{"compound": "Ga2 In1 P3", "space_group": "R3", "system": "3 GPa", "method": "PET-OMAD-S (machine-learned potential)", "cell volume per atom [Å³/atom]": 21.0}
{"compound": "Ge1 O6 Si2", "space_group": "C222", "system": "uniaxial strain ε = +0.8% along [001]", "method": "PET-OMat-S (machine-learned potential)", "cell volume per atom [Å³/atom]": 14.9}
{"compound": "Mo2 N4 W1 Zr1", "space_group": "P-3m1", "method": "DFT-PBEsol", "cell volume per atom [Å³/atom]": 10.3}
{"compound": "indium monotelluride", "space_group": "Fm-3m", "system": "4 GPa", "measured": "InTe (Fm-3m) at ambient pressure: volume 29.22 Å³/atom (diffraction)", "method": "PBE+D3", "cell volume per atom [Å³/atom]": 28.3}
{"compound": "Ag1 Au2 Ni1", "space_group": "F-43m", "method": "DFT-PBE", "cell volume per atom [Å³/atom]": 16.3}
{"compound": "ScIn3N4", "space_group": "Cm", "method": "DFT (LDA)", "cell volume per atom [Å³/atom]": 14.8}
{"compound": "K2HgO2", "space_group": "I4/mmm", "system": "-0.5% uniaxial strain along [110]", "measured": "unstrained K2HgO2 (I4/mmm): volume 21.42 Å³/atom (diffraction)", "method": "PBE+SOC", "cell volume per atom [Å³/atom]": 21.1}
{"compound": "S1 Te1 W1", "space_group": "R3m", "system": "40% unlike-species pairs, R3m ordering", "method": "PBE+D3(BJ)", "cell volume per atom [Å³/atom]": 20.6}